DFT results

At the r2SCAN meta-GGA level, KTe$_2$O$_6$ in C2/m, No. 12 shows an atomic volume of 14.6 A^3/atom. Experiment gives it a volume of 14.34 Å³/atom (diffraction). At the r2SCAN meta-GGA level, CsAs$_4$F$_{13}$ in I$\bar{4}$, No. 82 shows an atomic volume of 16.9 A^3/atom. Experimentally, CsAs4F13 (I-4) has a volume of 17.10 Å³/atom (200 K, diffraction). According to r2SCAN meta-GGA, YPaPt4 in Cmcm has an atomic volume of 19.5 A^3/atom. At the r2SCAN meta-GGA level, VYB$_4$ in Cmmm, No. 65 shows an atomic volume of 10.0 A^3/atom.